compound, space group, case, functional, result, measured
LuAuIn, P31m, "Ga substituting for Au (next to 3 In and 6 Lu), 1 in 9", DFT-r2SCAN, a 7.504 angstrom; unit cell dimension c 4.034 angstrom; average bond length at the dopant site (9 nearest neighbors) 2.978 angstrom; ΔV/V (per-atom volumes) 0.319 %, -
Hf10In3Sb3, P-62m, "Ga substituting for In, 1 in 6", DFT-r2SCAN, a 8.371 angstrom; unit cell dimension c 5.689 angstrom; average bond length at the dopant site (11 nearest neighbors) 2.983 angstrom; ΔV/V (per-atom volumes) -0.938 %, -
chalcopyrite silver gallium selenide, I4̄2d, "I replacing Se, 1 in 16", DFT-r2SCAN, a 6.045 angstrom; unit cell dimension c 11.24 angstrom; average bond length at the dopant site (4 nearest neighbors) 2.896 angstrom; ΔV/V (per-atom volumes) 3.163 %, -
Ga₂In₃As₃Sb₂, I4̄m2, -, DFT-r2SCAN, a 4.323 angstrom; unit cell dimension c 30.68 angstrom, -
B1 cadmium sulfide, -, -, DFT-r2SCAN, a 5.453 angstrom, a = 5.464 Å (powder)
Sc3AuIn2, P4/mmm, "Ga substituting for In, 1 in 8", DFT-r2SCAN, a 3.364 angstrom; unit cell dimension c 11.19 angstrom; average bond length at the dopant site (14 nearest neighbors) 3.230 angstrom; ΔV/V (per-atom volumes) -1.383 %, -
perovskite yttrium scandate, -, "Nb replacing Y, 25% Nb", DFT-HSE06, a 5.654 angstrom; length of lattice vector b 7.948 angstrom; unit cell dimension c 5.361 angstrom; average bond length at the dopant site (6 nearest neighbors) 2.220 angstrom; ΔV/V (per-atom volumes) -1.230 %, -
anatase titanium dioxide, I4₁/amd, "Pd replacing Ti, 5.56% Pd", DFT-HSE06, a 3.772 angstrom; unit cell dimension c 9.548 angstrom; average bond length at the dopant site (6 nearest neighbors) 1.967 angstrom; ΔV/V (per-atom volumes) 0.202 %, -